Simulation summary

Crystal; Space group; System; observed; Functional; Remark; Calculated bandgap [eV]
CuMnP; Pnma; -; -; optB86b-vdW; -; 0.00
beta-SnF2; P212121; +1% uniaxial strain along [100]; -; HSE06@PBE; -; 4.24
L12 Pt₃Mn; Pm3̄m; -; -; r2SCAN+rVV10; -; 0.00
BN; P6̄m2; +3% equibiaxial strain in (0001); unstrained BN (P-6m2): optical gap = 6.04 eV (deep-UV cryogenic micro-photoluminescence of the exciton); GFN1-xTB (tight binding); -; 3.74
ZnSnO3; C2/m; at 1.5 GPa; ZnSnO3 (phase not stated): band gap = 3.5 eV (1e+20 carriers per cm³); PBE0@PBE; -; 3.13
MgCd₂Se₃; P3m1; +1.5% [11̄00] uniaxial strain; -; GGA-PBEsol; -; 0.91
AlB₅P₆; P6̄2m; 6 GPa; -; PBE+D3; -; 0.00
ScCsPBr; R3m; -; -; GGA-PBEsol; -; 1.74
PdSeS; Pca2₁; +1.5% [010] uniaxial strain; unstrained PdSeS (alloy, Pbca): band gap = 0.65 eV; rev-vdW-DF2; -; 0.00
Na2TaNbO6; R3; -; -; r2SCAN meta-GGA; -; 3.12
WHfO₅; Pmn2₁; 8 GPa; -; HSE06@PBE; -; 2.45
alpha-TiNBr; Pmmn; -3% [001] uniaxial strain; -; LDA (VWN); -; 0.47
Ge₂Al₂S₅; -; atomically thin sheet; -; GGA-PBE; -; 0.15
GeBiSbTe₄; -; atomically thin sheet, uniaxial ΔL/L0 = +2% along the in-plane direction orthogonal to a shortest lattice vector; -; DFT-LDA; -; 0.71
cubic perovskite PbCsBr₃; -; -; -; PBE0; -; 2.99
V₃Ga₃N₈; P6̄; -1.6% [112̄0] uniaxial strain; -; GGA-PBEsol; doubtful: the gap is so narrow that the bands may be crossed or inverted; 0.05
GeBiSb3Te7; P3m1; +1% biaxial strain in the (0001) plane; -; PBE0@PBE; doubtful: the step to a band edge, which was taken from another method's bands, may not hold here; 0.74
SnNiO₃; R3̄; -; -; r2SCAN0; -; 4.59
HfGeO₄; Pmmn; -; -; GGA-PBE; -; 1.71
Ba₄P₂FCl; C2/m; +1% equibiaxial strain in (010); -; SCAN; -; 1.25
Sr2PbTi3O9; P4/mmm; -0.5% biaxial strain in the (001) plane; -; r2SCAN meta-GGA; -; 2.29
t-ZrO₂; -; -2% equibiaxial strain in (110); unstrained ZrO2 (tetragonal, P42/nmc): band gap = 5.8 eV; GW (G0W0 from PBE); -; 5.37
rutile MgF2; P42/mnm; -; band gap = 12.0 eV; GGA-PBE; -; 6.85
Ni₂RuTiSi₈; P2/m; 2 GPa; -; r2SCAN meta-GGA; -; 0.00
CuCoTi₂; P4/mmm; +1% [100] uniaxial strain; -; GGA-PBE; -; 0.00
Al2PAs; R3m; -; -; r2SCAN+D4; -; 1.72
SiO₂; P1; (001) plane strained biaxially by +1%, remaining dimensions unchanged; unstrained SiO2 (amorphous, fused silica): band gap = 8.9 eV; GGA-PBEsol; -; 5.63
Ni₄GeSi; Pmmn; +1.6% strain along [010], no Poisson relaxation; -; GGA-PBE; -; 0.00
vacancy-ordered double perovskite PtCs₂Cl₆; -; -0.5% [111] uniaxial strain; unstrained PtCs2Cl6 (Fm-3m): optical gap = 2.16 eV (powder); DFT-LDA; -; 1.86
Zn₃CdS₂Te₂; Cmm2; +1% [001] uniaxial strain; -; PBE0@PBE; -; 2.19
Pd₂BC₂; I4/mmm; -; -; GGA-PBEsol; -; 0.00
FePtNi6; P4/mmm; +0.5% biaxial strain in the (110) plane; -; GGA-PBEsol; -; 0.00